Simulation summary

We ran GGA-PBE on the Nb<sub>W</sub> (q = 0) defect in NbWSe<sub>4</sub> in P-6m2 (24-atom cell, from the pure elements) (remark: doubtful: it includes the strain energy of another functional's geometry) and found that its ΔE<sub>f</sub> is -0.8 eV.
When ZrCuSiP in P4/nmm is calculated with PBE+rVV10L, the near-Fermi-level density of states (DOS, window half-width ≈ 0.2 eV) is 0.166 states/eV per atom.
When a sheet of BiSbSeTe2 in R3m (3 layers) is calculated with HSE06@PBE (remark: doubtful), the electron affinity (EA) is 4.3 eV.
We ran r²SCAN on ordered Ba<sub>0.8</sub>Sr<sub>0.2</sub> (100) in I4/m (16.2 Å film) (remark: doubtful: it includes the strain energy of another functional's geometry) and found that its specific surface energy is 0.4 J/m².
When the Sb<sub>C</sub> defect in SnCSi<sub>6</sub> in R3m (1 in 4) is calculated with DFT-LDA, the near-Fermi-level density of states (DOS, window half-width ≈ 0.4 eV) is 0.132 states/eV per atom.
We ran GGA-PBEsol on the In<sub>Sb</sub> defect in anti-Th3P4-type La<sub>4</sub>Sb<sub>3</sub> (1 in 12) and found that its unit cell dimension a is 9.580 angstrom, its average bond length at the dopant site (8 nearest neighbors) is 3.346 angstrom and its ΔV/V (per-atom volumes) is 0.287 %.
When Sr-122 (SrFe<sub>2</sub>As<sub>2</sub>) in I4/mmm is calculated with revPBE (remark: doubtful), the near-Fermi-level density of states (DOS, window half-width ≈ 0.4 eV) is 0.754 states/eV per atom.
We ran optB88-vdW on the (100) surface of anatase TiO2 in I41/amd (5.7 Å film) and found that its electron affinity (EA) is 5.1 eV. In the lab, TiO2 (anatase, I41/amd) shows an electron affinity of 3.9 eV.
We ran MACE-MPA-0 (machine-learned potential) on titanium (Ti) in P6/mmm and found that its cell volume per atom is 17 Å³ per atom. When Ti (P63/mmc) is measured, the volume is 17.66 Å³/atom (diffraction).
When xenotime YPO4 in I41/amd is calculated with GGA-PBE, the CBM effective mass is 1.51 m_e.
We ran GGA-PBE on a (10-10) film of diniobium carbide (Nb<sub>2</sub>C) (about 8 Å thick, with W for the outermost Nb) and found that its work function Φ is 4.1 eV.
When a neutral Ge-on-Mg antisite (next to 1 Ge and 2 Si) in Ba4Mg2In2Si3Ge in Fmm2 (24-atom cell) is calculated with GGA-PBE, the near-Fermi-level density of states (DOS, window half-width ≈ 0.4 eV) is 0.399 states/eV per atom.
We ran rev-vdW-DF2 on the Cr<sub>Mo</sub> defect (next to 6 Se) in ordered MoS<sub>0.5</sub>Se<sub>1.5</sub> in P3m1 (12.5% Cr) (remark: doubtful) and found that its unit cell dimension a is 3.257 angstrom, its unit-cell parameter c is 12.82 angstrom, its average bond length at the dopant site (6 nearest neighbors) is 2.456 angstrom and its ΔV/V (per-atom volumes) is -0.969 %.
When the (11-20) surface of LuY2Ni3Sb3 in P3m1 (9.0 Å film) is calculated with HSE, the electron affinity (EA) is 3.2 eV.
We ran r2SCAN+rVV10 on the As<sub>Te</sub> defect (site 4 of 4) in ordered MoS<sub>0.25</sub>Se<sub>0.75</sub>Te in P3m1 (1 in 12) and found that its substitution energy is 0.6 eV.
We ran SevenNet-0 (machine-learned potential) on sodium iodide (NaI) in R-3m and found that its cell volume per atom is 35 Å³ per atom. Experiment gives NaI (Fm-3m) a volume of 33.90 Å³/atom (diffraction).
When chalcopyrite BeSiAs<sub>2</sub> (110) in I-42d (11.3 Å film) is calculated with WC, the ionisation energy is 5.2 eV.
We ran DFT-LDA on Cd<sub>3</sub>SeTe<sub>2</sub> (11-20) in P3m1 (8.9 Å film) and found that its average distance from each atom to its closest neighbor is 2.644 angstrom, its z<sub>max</sub> − z<sub>min</sub> of the slab's atomic positions is 7.359 angstrom and its minimum atomic pair distance r<sub>min</sub> is 2.545 angstrom.
When the (100) surface of PbCd2S3 in Imm2 (6.3 Å film) is calculated with GGA-PBE, the electron affinity (EA) is 3.5 eV.
When Sr<sub>2</sub>PdO<sub>3</sub> in Immm is calculated with MACE-MPA-0 (machine-learned potential), the ΔH<sub>f</sub> is -2.2 eV/atom.
When the V<sub>Ru</sub> (q = 0) defect in Ru<sub>2</sub>HgSi in P4/mmm (32-atom cell) is calculated with GGA-PBEsol, the average nearest-neighbor outward relaxation at the defect site is -0.026 angstrom and the max. displacement of host atoms is 0.116 angstrom.
We ran optB88-vdW on a sheet of Ti<sub>2</sub>CO<sub>2</sub> in I-4m2 (3 layers) and found that its directionally averaged hole effective mass (harmonic mean) is 2.938 m_e.
When the (11-20) surface of CdZnSSe in P3m1 (8.2 Å film) is calculated with PW91, the ionisation energy is 6.1 eV.
We ran PBE+SOC on GaAl<sub>2</sub>PAs<sub>2</sub> (010) in Imm2 (6.0 Å film) and found that its electron affinity (EA) is 4.9 eV.